DFT results

At the PET-OMAD-S (machine-learned potential) level, CsLuAg₈Sb₄ (space group C2/m) (remark: without LO-TO splitting) shows a maximum zone-center phonon frequency (no LO-TO splitting) of 178 cm^-1.

At the PET-OMAD-S (machine-learned potential) level, Na₂Cd₃Te₄ (space group P4̄3m) (constrained to the Na₂Mg₃Te₄ lattice) (remark: without LO-TO splitting) shows a maximum zone-center phonon frequency (no LO-TO splitting) of 228 cm^-1.

At the GGA-PBE level, CO₂ (space group R32) (remark: without LO-TO splitting) shows a maximum zone-center phonon frequency (no LO-TO splitting) of 1197 cm^-1. As measured, CO2 (alpha-CO2 (cubic), Pa-3) has a highest zone-centre phonon of 2344 cm⁻¹ (film, 65 K, infrared transmission spectroscopy).

At the r²SCAN level, PdNi₂ (space group P3̄m1) (remark: without LO-TO splitting) shows a maximum zone-center phonon frequency (no LO-TO splitting) of 270 cm^-1.

According to r²SCAN, Sr₂PdO₃ (space group Immm) ([001] axis strained uniaxially by -1%) (remark: without LO-TO splitting) has a maximum zone-center phonon frequency (no LO-TO splitting) of 622 cm^-1.

According to PET-MAD-S 1.6 (machine-learned potential), Pb₂GaVO₆ (space group P4/mmm) (remark: without LO-TO splitting) has a maximum zone-center phonon frequency (no LO-TO splitting) of 693 cm^-1.

According to PET-OMAD-S (machine-learned potential), Ge₃C (space group P4̄m2) (remark: without LO-TO splitting) has a maximum zone-center phonon frequency (no LO-TO splitting) of 564 cm^-1.

At the GGA-PBE level, ordered Hf₀.₅Ti₀.₅N (space group P4/mmm) ([110] axis strained uniaxially by -1.6%) (remark: without LO-TO splitting) shows a maximum zone-center phonon frequency (no LO-TO splitting) of 593 cm^-1.

At the PET-OMAD-S (machine-learned potential) level, TiPtSi (space group Pnma) ((001) in-plane biaxial strain of +1.6%) (remark: without LO-TO splitting) shows a maximum zone-center phonon frequency (no LO-TO splitting) of 426 cm^-1.

According to Tersoff (force field), ordered Ge₀.₇₅Si₀.₂₅ (space group C2/m) ((001) in-plane biaxial strain of -3%) (remark: without LO-TO splitting) has a maximum zone-center phonon frequency (no LO-TO splitting) of 533 cm^-1.

According to GGA-PBEsol, In₂MoO₆ (space group P3̄1m) (remark: without LO-TO splitting) has a maximum zone-center phonon frequency (no LO-TO splitting) of 783 cm^-1.

According to PBE+D3, paraguanajuatite (Bi₂Se₃) (remark: without LO-TO splitting) has a maximum zone-center phonon frequency (no LO-TO splitting) of 179 cm^-1. Experiment gives Bi2Se3 (R-3m) a highest zone-centre phonon of 180 cm⁻¹ (bulk A1g(2) mode, cooled in He-flow cryostat, Raman scattering).

At the MACE-MPA-0 (machine-learned potential) level, anti-CdI2-type W₂C ((0001) in-plane biaxial strain of +0.8%) (remark: without LO-TO splitting) shows a maximum zone-center phonon frequency (no LO-TO splitting) of 478 cm^-1.

At the GGA-PBEsol level, GaN ((0001) in-plane biaxial strain of -0.5%) (remark: without LO-TO splitting) shows a maximum zone-center phonon frequency (no LO-TO splitting) of 682 cm^-1. As measured, unstrained GaN (P63mc) has a highest zone-centre phonon of 692 cm⁻¹ (300 K, inelastic x-ray scattering).

According to Stillinger-Weber (force field), ordered HgSe₀.₅Te₀.₅ (space group P4̄m2) (remark: without LO-TO splitting) has a maximum zone-center phonon frequency (no LO-TO splitting) of 205 cm^-1.

At the PET-MAD-S 1.6 (machine-learned potential) level, ordered Cd₀.₅Hg₀.₅S (space group P3m1) (remark: without LO-TO splitting) shows a maximum zone-center phonon frequency (no LO-TO splitting) of 289 cm^-1.

At the MACE-MPA-0 (machine-learned potential) level, HfZr₂VN₄ (space group P4mm) (remark: without LO-TO splitting) shows a maximum zone-center phonon frequency (no LO-TO splitting) of 593 cm^-1.

At the TPSS level, Al2AsSb (space group P-4m2) (remark: without LO-TO splitting) shows a maximum zone-center phonon frequency (no LO-TO splitting) of 354 cm^-1.

At the GFN1-xTB (tight binding) level, Ga₂AlAs₃ (space group P3m1) (remark: without LO-TO splitting) shows a maximum zone-center phonon frequency (no LO-TO splitting) of 329 cm^-1.

At the MACE-MPA-0 (machine-learned potential) level, Li₂PbSb₂O₇ (space group I4/mmm) (remark: without LO-TO splitting) shows a maximum zone-center phonon frequency (no LO-TO splitting) of 704 cm^-1.

At the MACE-MPA-0 (machine-learned potential) level, BaSrSn₂S₆ (space group P6̄m2) (remark: without LO-TO splitting) shows a maximum zone-center phonon frequency (no LO-TO splitting) of 328 cm^-1.

At the GGA-PBE level, GaP (remark: without LO-TO splitting) shows a maximum zone-center phonon frequency (no LO-TO splitting) of 345 cm^-1. Measurements on it find a highest zone-centre phonon of 364.8 cm⁻¹ (far-infrared ellipsometry).

At the r2SCAN+D3(BJ) level, trigonal Te (space group P3121) (+3% uniaxial strain along [1-100]) (remark: without LO-TO splitting) shows a maximum zone-center phonon frequency (no LO-TO splitting) of 141 cm^-1. When unstrained Te (crystalline tellurium, P3121) is measured, the highest zone-centre phonon is 142 cm⁻¹ (Raman scattering).

According to MACE-MPA-0 (machine-learned potential), LaMnFe (space group Imma) (remark: without LO-TO splitting) has a maximum zone-center phonon frequency (no LO-TO splitting) of 176 cm^-1.